HISS run on TaAgCu4 (F-43m) finished: volume = 13.3 Å³/atom
HSE06+BSE run on MgMoO4 (magnesium molybdate) (#15) finished: binding energy of the lowest direct exciton = 1.205 eV, energy of the lowest bright exciton = 3.203 eV, refractive index at 589 nm with excitons = 2.233; vs observed: MgMoO4 (C2/m): refractive index 1.83 (powder, at 589 nm, middle principal value, grain immersion in white light)
DFT (PBEsol) run on Cd2ZnS3 (P63mc) finished: formation energy = -0.68 eV/atom
hybrid DFT (HSE06) run on copper zinc germanide CuZnGe (#216) finished: calculated band gap = 0.00 eV
B3PW91 run on MgK2GeTe4 (#121) finished: volume = 34.4 Å³/atom
DFT (r2SCAN) run on stannite Cu2CdSiTe4 (I-42m), +1% biaxial strain in the (110) plane (remark: without LO-TO splitting) finished: highest zone-center phonon frequency = 345 cm-1
r²SCAN+SOC run on Hg2GeSiBi4 (#82) finished: formation energy = 0.22 eV/atom
N12-SX run on AlBP2 (#160), P = 6 GPa finished: calculated smallest direct gap = 2.590 eV
DFT-LDA run on B4PAsSb2 (#25) (remark: without LO-TO splitting) finished: highest zone-center phonon frequency = 714 cm-1
DFT (r2SCAN) run on chalcopyrite TlCuSe2 finished: formation energy = -0.30 eV/atom; vs observed: formation enthalpy -97.91 kJ/mol (298 K, EMF)
hybrid DFT (HSE06) run on L21 AlPd2Zr finished: lowest optical phonon at the zone centre (negative if imaginary) = 49.21 cm⁻¹
MACE-MPA-0+D3(BJ) (machine-learned potential) run on cadmium lead oxide Cd2PbO4 (#12) finished: lowest optical phonon at the zone centre (negative if imaginary) = 52.25 cm⁻¹
PET-MAD-S 1.6 (machine-learned potential) run on molybdenum tungsten oxide Mo3WO12 (#8) finished: highest zone-centre vibration of the computed cell = 995.4 cm⁻¹
hybrid DFT (HSE06) run on Sc2TeS (#160), -2% (11-20) biaxial strain (remark: doubtful: the average over energy may be far from the value at the Fermi level itself, and can even change the other way) finished: density of states within about 0.2 eV of the Fermi level = 0.126 states/eV per atom
DFT (r2SCAN) run on Sc2CS (#160) finished: mean electron effective mass = 0.32 m_e
DFT (PBEsol) run on Ca-Pd-Li-Zn compound CaPdLiZn (#160) finished: resistivity times mean free path, ρλ (mean over directions) = 12.33 10⁻¹⁶ Ω m², resistivity times mean free path, ρλ (in the basal plane) = 11.08 10⁻¹⁶ Ω m², resistivity times mean free path, ρλ (along c) = 15.90 10⁻¹⁶ Ω m², Poisson's ratio (Hill average) = 0.321, longitudinal speed of sound in a polycrystal = 3.817 km/s, transverse speed of sound in a polycrystal = 1.962 km/s
PET-MAD-S 1.6 (machine-learned potential) run on GaAl4N5 (Imm2) finished: volume = 10.6 Å³/atom
hybrid DFT (HSE06) run on VCs3O2S2 (#44) finished: calculated smallest direct gap = 3.443 eV
DFT (r2SCAN) run on Ag2ZnGeS3Se (Cm) (remark: without LO-TO splitting) finished: highest zone-center phonon frequency = 367 cm-1
PET-OMat-S (machine-learned potential) run on silver tin antimonide AgSn2Sb (#166) finished: bulk modulus = 44 GPa
r²SCAN+rVV10 run on MgSn2O2Cl2 (#12) (remark: without LO-TO splitting) finished: highest zone-center phonon frequency = 497 cm-1
PET-OMat-S (machine-learned potential) run on Zr3GeO8 (#121), [001], [110] shear strain component = +0.75% finished: energy relative to the unstrained cell = 0.065 meV/atom, shear stress = 0.213 GPa
DFT (PBEsol) run on L21 SnCo2Mn, ε_[110] = +1.5%, uniaxial finished: lowest optical phonon at the zone centre (negative if imaginary) = 199.1 cm⁻¹
DFT (PBEsol) run on cubic GaMn3 (#225) finished: volume = 11.6 Å³/atom
PET-OMat-S (machine-learned potential) run on Lu-Mo compound LuMo5 (#123), in the LaMo5 lattice finished: lowest optical phonon at the zone centre (negative if imaginary) = 60.46 cm⁻¹
r²SCAN50+SOC run on CaTiO3 (calcium titanium oxide) (#74) finished: calculated band gap = 7.18 eV; vs observed: CaTiO3 (Pnma): band gap 3.3 eV (powder, diffuse reflectance)
DFT (r2SCAN) run on barium beryllium arsenide Ba2BeAs2 (#36) finished: formation energy = -1.04 eV/atom
SG4 run on Ta-Ir-Cu compound TaIr2Cu (#123) finished: volume = 14.2 Å³/atom
PET-OMAD-S (machine-learned potential) run on rubidium cadmium gallium bromide RbCdGaBr6 (#149) (remark: without LO-TO splitting) finished: highest zone-center phonon frequency = 199 cm-1
OFR2 run on TiAg2 (Cmcm) (remark: not the ground state; doubtful: it includes the strain energy of another functional's geometry) finished: energy relative to the P4/nmm structure = 43.76 meV/atom
optB88-vdW run on ZrTe (zirconium monotelluride) (#129), -2.4% (001) biaxial strain (remark: doubtful) finished: energy relative to the unstrained cell = 18.63 meV/atom
DFT (r2SCAN) run on yttrium hafnium zirconium phosphide Y4Hf3ZrP4 (#12) finished: formation energy = -1.13 eV/atom